Simulation summary

Q: What does WC give for BaCa$_{2}$Sn [Cmcm] (remark: doubtful: it includes the strain energy of another functional's geometry)?
A: The ΔH$_{f}$ is -0.49 eV per atom.

Q: What does DFT-PBEsol give for TaWIrNi$_{5}$ [Amm2]?
A: The cell volume per atom is 12.2 A^3/atom.

Q: What does MACE-MPA-0 (machine-learned potential) give for Y$_{3}$Lu$_{3}$Ta$_{2}$O$_{14}$ [C2] (remark: without LO-TO splitting)?
A: The highest phonon wavenumber at q = 0 (without LO–TO splitting) is 871 cm⁻¹.

Q: What does DFT (r2SCAN) give for ordered Ga$_{0.625}$Al$_{0.375}$Se$_{0.875}$S$_{0.125}$ [P3m1]?
A: The hole eff. mass (directional harmonic avg.) is 0.809 m0.

Q: What does DFT (LDA) give for Mg$_{2}$In$_{3}$MnS$_{8}$ [R$\bar{3}$m] (remark: doubtful)?
A: The ΔH$_{f}$ is -0.87 eV per atom.

Q: What does TASK give for InGaS$_{3}$ [P6$_{1}$]?
A: The calculated minimum direct energy gap is 3.613 eV.
Measurements on it find a band gap of 2.73 eV (imaging spectroscopic ellipsometry).

Task: estimate the DFT-PBEsol result for Ca$_{2}$CrAs$_{3}$ [P$\bar{1}$].
Answer: Θ$_{D}$ (elastic) 277.0 K

Task: estimate the MS1 result for ReIr3 [P63/mmc].
Answer: ΔH$_{f}$ -0.15 eV per atom